How well do first-principles methods describe Cs4PbCl6 (R-3c)?

### Bulk modulus
| source | value | notes |
|---|---|---|
| lab | 13.2 GPa | trigonal phase I, single crystal, 300 K, high-pressure single-crystal X-ray diffraction |
| r2SCAN+rVV10 | 16 GPa | calculated |

### Band gap
| source | value | notes |
|---|---|---|
| lab | 4.17 eV | optical gap, polycrystal, optical absorption |
| lab | 4.32 eV | optical gap, polycrystal, optical absorption |
| lab | 4.37 eV | optical gap, optical absorption |
| DFT (PBE) | 4.28 eV | calculated |
| HSE06@PBE | 5.27 eV | calculated |
| DFT (PBEsol) | 4.27 eV | calculated |
| PW91 | 4.26 eV | calculated |
| PBE+D3(BJ) | 4.27 eV | calculated |
| HSEsol | 5.22 eV | calculated |
| r2SCAN+rVV10 | 4.55 eV | calculated |
| HSE06 hybrid DFT | 5.18 eV | calculated |

### Lattice constant a
| source | value | notes |
|---|---|---|
| lab | 13.182 Å | - |
| lab | 13.154 Å | trigonal phase I, single crystal, 300 K, hexagonal setting, single-crystal X-ray diffraction |
| DFT (PBE) | 13.48 Å | calculated |

### Lattice constant c
| source | value | notes |
|---|---|---|
| lab | 16.599 Å | trigonal phase I, single crystal, 300 K, hexagonal setting, single-crystal X-ray diffraction |
| DFT (PBE) | 16.82 Å | calculated |